Calculated properties

| compound | symmetry | system | method | remark | result | experimental value |
|---|---|---|---|---|---|---|
| InGa3As4 | P-4m2 | - | LDA | - | lattice constant a 4.048 Å; lattice constant c 11.46 Å | - |
| cubic Lu4Se3S | #221 | - | PBEsol+D3(BJ) | doubtful: it includes the strain energy of another functional's geometry | energy of mixing from LuS and LuSe in the Fm-3m structure 21.25 meV/atom | - |
| hexagonal BN | #187 | - | r2SCAN+rVV10 | - | shear modulus (Hill average) 101.5 GPa; Young's modulus (Hill average) 247.1 GPa; elastic constant C11 931.5 GPa; elastic constant C12 205.5 GPa; elastic constant C13 -0.96 GPa; elastic constant C33 38.05 GPa | BN (hexagonal, P63/mmc): Young's modulus = 85.5 GPa (ceramic, 298 K, hot-pressed, parallel to pressing direction); BN (zincblende, F-43m): shear modulus = 399 GPa (single crystal, Brillouin scattering) |
| NbSe2 | P63/mmc | sheet, 1 layer | PET-OMat-S (machine-learned potential) | doubtful: it includes the strain energy of another functional's geometry | formation energy -0.8 eV per atom | - |
| (100)-oriented monoclinic RuRh surface | #5 | slab thickness = 12.6 Å | r²SCAN | - | work function 4.7 eV | - |
| InGaTe2 | P-6m2 | - | r2SCAN+D3(BJ) | - | elastic constant C33 27.51 GPa; elastic constant C44 7.10 GPa; Poisson's ratio (Hill average) 0.245 | - |
| monoclinic CaMg2WO6 | #14 | - | SCAN | doubtful: it includes the strain energy of another functional's geometry | formation energy -2.8 eV per atom | - |
| monoclinic WIrO4 | #14 | - | PBEsol | doubtful | density of states within about 0.4 eV of the Fermi level 0.478 states/eV per atom | - |
| (010)-oriented orthorhombic Ga2AlSb3 surface | #44 | slab thickness = 19.5 Å | PBEsol | - | ionization potential 4.6 eV | - |
| tetragonal InAlPSb | #115 | point defect In(Sb)^0, 32-atom simulation cell | LDA | - | computed gap between filled and empty levels 0.000 eV | - |
| trigonal Cu2InAlO4 | #164 | - | B3LYP | - | computed widest gap near the Fermi level 2.633 eV; computed gap between filled and empty levels 2.633 eV | - |
| trigonal Zn6S2Se3Te | #156 | point defect V(Zn)^0 (site 5 of 6), 36-atom simulation cell | SCAN | - | computed gap between filled and empty levels 0.000 eV | - |
| rhombohedral ScInN2 | #166 | point defect V(Sc)^0, 32-atom cell, chemical potentials of the pure elements | r²SCAN | doubtful | formation energy 9.8 eV | - |
| orthorhombic Pb2ScTaO6 | #38 | - | PBE | - | lattice constant a 8.184 Å; lattice constant b 5.849 Å; lattice constant c 5.948 Å | - |
| orthorhombic YAlO3 | #74 | point defect Hf(Y), 1 out of 8 | PBE | doubtful | substitution energy 3.3 eV | - |
| tetragonal Fe2As | - | point defect V(Fe)^0 (9-fold site), 24-atom simulation cell | PBE | - | mean outward shift of the defect site's first shell of neighbours -0.028 Å; largest shift of a host atom 0.096 Å | - |
| SnGeSSe | Pmc21 | (110) surface, 14.6 Å film | PBEsol | - | surface energy 0.3 J/m² | - |
| tetragonal Ta2NbC3 | #139 | point defect B(C) (next to 4 Nb and 2 Ta), 1 out of 15 | PBE | - | lattice constant a 3.170 Å; lattice constant c 13.49 Å; mean distance from the doped site to its 6 nearest neighbours 2.247 Å; change in volume per atom 0.489 % | - |
| (11-20)-oriented trigonal Li2AlGa2As surface | #156 | slab thickness = 4.3 Å | SevenNet-l3i5 (machine-learned potential) | - | surface energy 0.5 J/m² | - |
| (0001)-oriented A7 Sb surface | - | slab thickness = 3.7 Å | LDA | doubtful: it includes the strain energy of another functional's geometry | surface energy 0.3 J/m² | - |
| monoclinic Al3N2As | #8 | - | MACE-MPA-0 (machine-learned potential) | - | volume 14 Å³ per atom | - |
| VMoN2 | P-6m2 | (11-20) surface, 5.6 Å film | PBEsol | - | surface energy 2.6 J/m² | - |
| monoclinic HfSnS2Se2 | #6 | 2D form, 2-layer-thick film | optB88-vdW | doubtful | work function 6.3 eV | - |
| orthorhombic ZnSiO3 | #72 | - | PBEsol | - | volume 14 Å³ per atom | ZnSiO3 (C2/c): volume = 11.05 Å³/atom (diffraction) |